When ordered K<sub>1.5</sub>Rb<sub>0.5</sub>InSb (Pm) (same cell size and shape as K<sub>3</sub>RbAg<sub>2</sub>Sb<sub>2</sub>) is calculated with GGA-PBEsol, the lowest optical phonon at the zone centre (negative if imaginary) is 28.11 cm⁻¹. We ran GGA-PBEsol on B5P3AsSb (R3m) and found that its formation energy is -0.10 eV per atom. When ordered Ba<sub>0.5</sub>Sr<sub>0.25</sub>Ca<sub>0.25</sub>S (P2/m) is calculated with WC, the calculated band gap is 2.06 eV. When TiPd<sub>2</sub> (I4/mmm) is calculated with EAM (force field) (remark: doubtful: it relaxed to a cell whose proportions differ from the given one's by over 8%; without LO-TO splitting), the highest zone-center phonon frequency is 232 cm⁻¹. When In<sub>2</sub>Ga<sub>2</sub>BAs<sub>5</sub> (I-4m2) is calculated with GFN1-xTB (tight binding), the volume is 22.4 Å³ per atom. We ran r2SCAN+rVV10 on CoC2N2S2 (C2/m) (at 0.5 GPa) and found that its largest spin moment on one atom is 2.471 μB. When CoC2N2S2 (C2/m) is measured, the ordered moment is 3.02 μB (for Co, at 1.5 K, by neutron diffraction, on a powder). When HfPtS<sub>4</sub> (P-3m1) (under biaxial strain of +2% in the (0001) plane, other dimensions fixed) is calculated with SCAN, the calculated band gap is 1.10 eV. We ran r2SCAN meta-GGA on KBiHf<sub>2</sub>O<sub>6</sub> (P4mm) and found that its volume is 14.3 Å³ per atom. When monoclinic MgCd2SeSTe (Cm) is calculated with GGA-PBEsol, the volume is 28.2 Å³ per atom. When La<sub>2</sub>Co<sub>2</sub>PbSi (P4mm) (same cell size and shape as La<sub>2</sub>Co<sub>2</sub>GeSi) is calculated with GGA-PBEsol, the lowest optical phonon at the zone centre (negative if imaginary) is 78.63 cm⁻¹. We ran GGA-PBEsol on rhombohedral BaTiO3 (R3m) (at 10 GPa) (remark: doubtful: two programs disagree under PBEsol) and found that its lowest optical phonon at the zone centre (negative if imaginary) is 71.34 cm⁻¹. When Cu<sub>3</sub>Sc<sub>3</sub>SiSe<sub>8</sub> (P-4) is calculated with r2SCAN meta-GGA, the lowest optical phonon at the zone centre (negative if imaginary) is 38.33 cm⁻¹. When MgHfAu<sub>4</sub>Zn<sub>2</sub> (P4/mmm) is calculated with r2SCAN+SOC, the volume is 17.0 Å³ per atom. When Hg2SnGeP4 (I-4) is calculated with r2SCAN meta-GGA, the volume is 23.9 Å³ per atom. When Nb<sub>3</sub>Ru<sub>4</sub>Cu (I4/mmm) ((001)-plane biaxial strain: -3.6%) is calculated with r2SCAN meta-GGA, the calculated band gap is 0.00 eV. When MnCd<sub>3</sub>O<sub>4</sub> (Pmmm) is calculated with AM05, the net magnetic moment is 0.00 μB per atom.